Simulation summary

HSE06+D3 run on alpha-GeSe (Pnma) finished: ω_max(Γ) in HSE06 without LO-TO splitting = 239 1/cm, HSE06 IR intensity ratio I_max/ΣI = 40 %, IR intensity of the strongest mode (HSE06) = 250 km/mol per formula unit, ΣI_IR/V (all modes, HSE06) = 13.61 km/mol per Å³, position of the strongest IR peak (HSE06) = 165 1/cm [measured: GeSe (gamma, hexagonal layered, P63mc): highest zone-centre phonon 269 cm⁻¹ (Raman spectroscopy)]
r2SCAN meta-GGA run on SrAg5 (P6/mmm) finished: bulk modulus K = 70 GPa
r2SCAN+U run on LiNiNbO4 (P4322) finished: enthalpy of formation = -2.37 eV/atom
Boltzmann equation in r2SCAN run on Cu2ZnSiTe2S2 (C2) finished: proportion of κ_L due to wave-like phonon tunnelling at 300 K (Boltzmann equation, r2SCAN) = 1.34 %, lattice thermal conductivity anisotropy ratio κ_max/κ_min at 300 K (BTE, r2SCAN) = 1.06, worst-direction phonon thermal conductivity k_ph at 300 K (Boltzmann transport, r2SCAN) = 5.74 W/m-K, mean ratio of phonon line width to phonon frequency at 300 K (DFT-BTE, r2SCAN) = 2.43 %, average κ_L at 300 K (BTE, r2SCAN) = 5.89 W/m-K
HSE06 hybrid DFT run on TlHClF (Ima2) finished: calculated minimum vertical gap between the valence and conduction bands = 3.78 eV
r2SCAN meta-GGA run on CuCd2GaTe4 (I-42m) finished: phononic thermal conductivity κ_ph parallel to the crystallographic a axis at 300 K from the BTE at the r2SCAN level = 4.51 W/m-K, phonon thermal conductivity along b at 300 K from r²SCAN Boltzmann transport calculations = 4.51 W/m-K, lattice thermal conductivity along the c axis at 300 K (BTE, r2SCAN) = 4.11 W/m-K, r2SCAN BTE mean free path Λ_50 at 50% thermal conductivity accumulation at 300 K = 100.2 nm, lattice contribution to the thermal conductivity at 300 K (directional average, single isotope per element, r2SCAN + BTE) = 4.43 W/m-K, four-phonon scattering fraction for heat-carrying modes at 300 K from the Boltzmann transport equation with r2SCAN = 17.0 %
HSE06, on the structure from r2SCANh, of the electrons alone, at long wavelengths run on Ag2ZnSiO4 (Pc) finished: n (HSE06) = 1.899, birefringence Δn calculated with HSE06 = 0.013
B3LYP run on Cu2Se3 (Fdd2) finished: enthalpy of formation = -0.04 eV/atom